Computed values

When an ultrathin sheet of vanadium(IV) selenide (+0.5% uniaxial strain along a shortest lattice vector) is calculated with PBE (remark: not the ground state; doubtful), the electronic DOS in a window of about ±0.2 eV centered on the Fermi energy is 0.480 states/eV per atom, the spin polarization around the Fermi energy is -13.89 % and the maximum atom-resolved spin moment is 0.758 μB.
We ran r2SCAN on hexagonal Ba$_{3}$SrTa$_{2}$O$_{9}$ (P6$_{3}$/mmc) and found that its volume is 16.7 Å3/atom. In experiments on Ba3SrTa2O9 (P63/mmc), the volume is 16.34 Å³/atom (diffraction).
When orthorhombic Li$_{2}$CoCl$_{4}$ (Cmmm) is calculated with PBEsol+U, the maximum atom-resolved spin moment is 2.701 μB. Measurements on it find an ordered moment of 2.19 μB (low temperature orthorhombic, for Co, 3.5 K, neutron powder diffraction).
We ran HSE06 on tetragonal ordered CdSe$_{0.4}$Te$_{0.6}$ (I$\bar{4}$m2) (at 3 GPa) and found that its calculated E$_{g}$ is 1.44 eV. Experiment gives CdSe0.4Te0.6 (alloy) at ambient pressure a band gap of 1.32 eV (minimum of gap versus composition).
When a sheet of C (-2% uniaxial strain in its plane, at right angles to a shortest lattice vector) is calculated with r2SCAN, the calculated E$_{g}$ is 0.00 eV.
When orthorhombic copper silver sulfide (Cmcm) (+3% biaxial strain in the (001) plane) is calculated with revTPSS, the calculated smallest direct gap is 0.426 eV. Measurements on unstrained AgCuS (room-temperature orthorhombic (beta), Cmc21) find a band gap of 0.9 eV (optical diffuse reflectance).
We ran PBE on cubic PdIn (Pm$\bar{3}$m) and found that its a-axis length is 3.306 Å, its D$_{calc}$ is 10.17 g/cm³, its average nearest-neighbor distance is 2.863 Å, its min. In–1NN distance is 2.863 Å and its longest center-to-vertex distance in the In coordination polyhedron is 2.863 Å. Measurements on PdIn (Pm-3m) find a = 3.246 Å (CsCl type).
When orthorhombic Nb$_{3}$WSe$_{8}$ (Imm2) is calculated with GFN1-xTB (tight binding) (remark: doubtful: this method may have relaxed the cell to another structure than the given one), the volume is 18.9 Å3/atom.
When rhombohedral MnCo$_{3}$ (R$\bar{3}$m) is calculated with MEAM (force field), the K$_{0}$ is 190 GPa.
We ran rev-vdW-DF2 on orthorhombic ordered Sn$_{0.5}$Ge$_{0.5}$S (Pmn2$_{1}$) and found that its volume is 22.7 Å3/atom.
When trigonal ordered Cd$_{0.5}$Zn$_{0.5}$O (P3m1) (+2.4% biaxial strain in the (0001) plane) is calculated with PBEsol, the energy difference ΔE with respect to the unstrained lattice is 6.123 meV atom⁻¹ and the mean in-plane stress (negative in compression) is 3.016 GPa.
When rhombohedral HfTi$_{6}$C$_{7}$ (R$\bar{3}$m) (-4.5% biaxial strain in the (0001) plane) is calculated with PET-OMat-S (machine-learned potential), the energy difference ΔE with respect to the unstrained lattice is 72.56 meV atom⁻¹ and the mean in-plane stress (negative in compression) is -26.39 GPa.